{"formula": "cubic SrF2", "sg": "Fm-3m", "xc": "BLYP", "incompressibility [GPa]": 68, "lab value": "bulk modulus 74 GPa"}
{"formula": "HfO9Pb3Sn2", "sg": "P4/mmm, No. 123", "xc": "DFT (PBE)", "density [g/cm^3]": 9.250, "mean nearest-neighbour distance [angstrom]": 2.232, "cell parameter a [angstrom]": 4.144, "lattice parameter c [angstrom]": 12.35, "average Sn-site bond length (6 nearest neighbors) [angstrom]": 2.066}
{"formula": "orthorhombic tridymite (O2Si)", "sg": "C222_1, No. 20", "xc": "AM05", "V/N [Å^3/atom]": 13.9, "lab value": "volume 15.08 Å³/atom (diffraction)"}
{"formula": "FeMnNi3Pt3", "sg": "P-4m2, No. 115", "xc": "PET-OMat-S (machine-learned potential)", "formation enthalpy [eV/atom]": -0.23}
{"formula": "ordered Mg0.5Cd0.5SnO3", "sg": "R3, No. 146", "xc": "SevenNet-0+D3(BJ) (machine-learned potential)", "remark": "without LO-TO splitting", "highest-frequency Γ mode without LO–TO splitting [1/cm]": 602}
{"formula": "ordered Mg0.5Cd0.5S0.25Se0.25Te0.5", "sg": "Pmm2, No. 25", "case": "+0.5% (001) biaxial strain", "xc": "HSE06@PBE", "calculated smallest direct gap [eV]": 1.879}
{"formula": "CSiSnTi", "sg": "R3m, No. 160", "xc": "DFT (PBE)", "DOS near EF (about ±0.2 eV) [states/eV per atom]": 0.620, "mean carrier speed at the Fermi energy [10⁵ m/s]": 2.521, "degree of spin polarisation around EF [%]": 28.13, "maximum local spin moment [μB]": 0.382}
{"formula": "Al6As5Sb", "sg": "Cm, No. 8", "xc": "HSEsol", "calculated VBM–CBM gap [eV]": 1.77}
{"formula": "PbS2Sb2Te2", "sg": "R-3m, No. 166", "xc": "DFT (LDA)", "lowest zone-center optical phonon frequency (negative if imaginary) [1/cm]": 39.69}
{"formula": "fluorite-type AuIn2", "case": "-1% (001) biaxial strain", "xc": "DFT (PBE)", "DOS near EF (about ±0.2 eV) [states/eV per atom]": 0.353, "mean carrier speed at the Fermi energy [10⁵ m/s]": 11.33, "strain energy Es [meV atom⁻¹]": 1.111, "avg. in-plane stress (+ = tension) [GPa]": -0.785}
{"formula": "AlB2N3", "sg": "R-3c", "xc": "HSEsol", "calculated smallest direct gap [eV]": 4.051}
{"formula": "ordered AlP0.8As0.2", "sg": "I-4, No. 82", "xc": "DFT (PBEsol)", "V/N [Å^3/atom]": 20.9}
{"formula": "Mo3Se8Sn", "sg": "P-6m2, No. 187", "xc": "PET-OMAD-S (machine-learned potential)", "remark": "doubtful: it includes the strain energy of another functional's geometry", "formation enthalpy [eV/atom]": -0.49}
{"formula": "Mn2CoNi", "sg": "Pmmm", "case": "+2.4% biaxial strain in the (010) plane", "xc": "DFT (PBE)", "maximum local spin moment [μB]": 2.744, "strain energy Es [meV atom⁻¹]": 6.345, "avg. in-plane stress (+ = tension) [GPa]": 4.110}
{"formula": "L10 FeNi", "sg": "P4/mmm, No. 123", "case": "+1.5% (001) biaxial strain", "xc": "DFT (PBEsol)", "cell parameter a [angstrom]": 2.520, "lattice parameter c [angstrom]": 3.479, "density [g/cm^3]": 8.607, "mean nearest-neighbour distance [angstrom]": 2.490, "minimum first-shell coordination distance d_min of Ni [angstrom]": 2.490, "d_max from Ni to its first coordination shell [angstrom]": 2.520, "lab value": "unstrained FeNi (tetrataenite, P4/mmm): a = 2.533, c = 3.582 Å (X-ray diffraction), density 8.28 g/cm³"}
{"formula": "CsCu2I3", "sg": "Cmcm, No. 63", "xc": "PET-OMat-S (machine-learned potential)", "V/N [Å^3/atom]": 36.7, "lab value": "volume 34.94 Å³/atom (diffraction)"}